Computed values

Q: What does AM05 give for MoNbCN (P4/mmm, tetragonal) (remark: doubtful: it includes the strain energy of another functional's geometry)?
A: The E_form is -0.43 eV per atom.

Q: What does PBEsol give for calcite-type ZnCO3?
A: The wavenumber of the lowest-lying optical phonon at the Brillouin zone centre (negative if imaginary) is 150.5 cm^-1, the average electronic part of the relative permittivity is 3.486, the direction-averaged n(0) is 1.867 and the signed birefringence (nε − nω) is -0.255.
In experiments on ZnCO3 (R-3c), the refractive index is 1.7 and the size of the birefringence is 0.227 (smithsonite, at 589 nm).

Q: What does MEAM (force field) give for MnFe14Co (Cmmm, orthorhombic) (+0.5% uniaxial deformation along [100])?
A: The strain-induced change in total energy is 0.116 meV atom⁻¹ and the uniaxial normal stress (compression negative) is 0.621 GPa.

Task: estimate the PBEsol result for R-phase BiFeO3 (sheared by +5.4% between the [1-100] and [11-20] axes) (remark: doubtful).
Answer: orientationally averaged effective hole mass (harmonic average) 2.409 m_e

Q: What does r2SCAN give for NaCl-type InP (+0.8% uniaxial deformation along [110])?
A: The volume per atom is 20.8 A^3/atom.
As measured, unstrained InP (F-43m) has a volume of 25.41 Å³/atom (diffraction).

Q: What does LDA give for Li2AgTaSe2S2 (Fmm2, orthorhombic)?
A: The orientationally averaged effective hole mass (harmonic average) is 1.080 m_e.

Q: What does MS2 give for Zr4Ni5Ag3Sn4 (P-43m, cubic) (using the Zr4Ag3Pd5Sn4 cell parameters)?
A: The computed Eg is 0.00 eV.

Task: estimate the PET-OMat-S (machine-learned potential) result for ordered Hf2In0.5Ga0.5 (Cmmm, orthorhombic) (+1.2% uniaxial deformation along [010]).
Answer: strain-induced change in total energy 0.525 meV atom⁻¹ and uniaxial normal stress (compression negative) 0.638 GPa